Calculated properties

Cu<sub>2</sub>Pt<sub>3</sub>Pd<sub>4</sub> (C2/m, No. 12) by r2SCAN meta-GGA → V/N 14.4 Å^3/atom
C<sub>10</sub>H<sub>8</sub>N<sub>4</sub>S (P3<sub>2</sub>21, No. 154) by r²SCAN+rVV10 → V/N 10.3 Å^3/atom
Cm(CN<sub>2</sub>)Cl (P2<sub>1</sub>/m, No. 11) by r2SCAN meta-GGA → V/N 15.0 Å^3/atom
Al<sub>4</sub>Ag<sub>3</sub> (I4mm, No. 107) by r2SCAN meta-GGA → V/N 16.4 Å^3/atom
GaAg<sub>2</sub>SrS<sub>4</sub> (I-42m, No. 121) by r2SCAN meta-GGA → V/N 21.8 Å^3/atom
Rb2NaCeF6 (I4/m) by r²SCAN+U → V/N 18.3 Å^3/atom
CaSrSi (Pnma, No. 62) by r2SCAN meta-GGA → V/N 30.3 Å^3/atom [experiment: volume 30.63 Å³/atom (diffraction)]
RbTlS<sub>2</sub>H<sub>2</sub> (I4/m, No. 87) by r2SCAN meta-GGA → V/N 22.3 Å^3/atom
InAu<sub>6</sub>Pt (Amm2, No. 38) by r2SCAN meta-GGA → V/N 17.6 Å^3/atom
C<sub>4</sub>H<sub>8</sub>Cl<sub>2</sub>N<sub>8</sub>Zn (P-1, No. 2) by r²SCAN+rVV10 → V/N 11.6 Å^3/atom [experiment: volume 12.40 Å³/atom (diffraction)]
PdY<sub>2</sub>O<sub>4</sub> (Pbca, No. 61) by r2SCAN meta-GGA → V/N 13.1 Å^3/atom
Sr<sub>4</sub>GeP<sub>4</sub> (P-43n, No. 218) by r²SCAN+rVV10 → V/N 27.0 Å^3/atom
BePbKBr<sub>5</sub> (C2/c, No. 15) by r²SCAN+rVV10 → V/N 33.0 Å^3/atom
AlGaScY (F-43m, No. 216) by r2SCAN meta-GGA → V/N 21.0 Å^3/atom
V4MoMn (P-3m1) by r2SCAN meta-GGA → V/N 13.6 Å^3/atom
InLiBr<sub>2</sub> (Pnma, No. 62) by r²SCAN+rVV10 → V/N 27.2 Å^3/atom
Co<sub>3</sub>Mg<sub>2</sub>CuO<sub>8</sub> (R3m, No. 160) by r²SCAN+U → V/N 9.6 Å^3/atom
YAs3S6 (P21/m) by r²SCAN+rVV10 → V/N 22.4 Å^3/atom
LiVO(PO4) (Pnma) by r²SCAN+U → V/N 10.5 Å^3/atom
Pu<sub>3</sub>CuK<sub>2</sub>O<sub>12</sub> (C2/m, No. 12) by r2SCAN meta-GGA → V/N 16.3 Å^3/atom
KTl2NbS4 (Pmn21) by r²SCAN+rVV10 → V/N 31.4 Å^3/atom
CuNaCs<sub>4</sub>O<sub>2</sub>Se (P4/mmm, No. 123) by r²SCAN+rVV10 → V/N 32.1 Å^3/atom
Li2MnNpO6 (P1) by r²SCAN+U → V/N 10.9 Å^3/atom
Fr6IBr5 (C2/m) by r²SCAN+rVV10 → V/N 51.5 Å^3/atom
SnAu<sub>6</sub>Cu (C2/m, No. 12) by r2SCAN meta-GGA → V/N 17.6 Å^3/atom
In<sub>4</sub>Y<sub>5</sub> (P6<sub>3</sub>/mcm, No. 193) by r2SCAN meta-GGA → V/N 27.8 Å^3/atom
GaY<sub>6</sub>As<sub>2</sub>Se<sub>3</sub> (C2/m, No. 12) by r2SCAN meta-GGA → V/N 24.7 Å^3/atom
C<sub>6</sub>H<sub>7</sub>BrClN (P-1, No. 2) by r²SCAN+rVV10 → V/N 11.3 Å^3/atom [experiment: volume 11.65 Å³/atom (153 K, diffraction)]
Tl<sub>5</sub>PS<sub>4</sub>Cl<sub>2</sub> (Amm2, No. 38) by r²SCAN+rVV10 → V/N 28.4 Å^3/atom
InPt<sub>2</sub>Y<sub>2</sub> (P4/mbm, No. 127) by r2SCAN meta-GGA → V/N 22.0 Å^3/atom
Rb2H(BH4) (Imm2) by r2SCAN meta-GGA → V/N 16.1 Å^3/atom
IrCo<sub>3</sub>Se<sub>8</sub> (C2/m, No. 12) by r²SCAN+rVV10 → V/N 18.3 Å^3/atom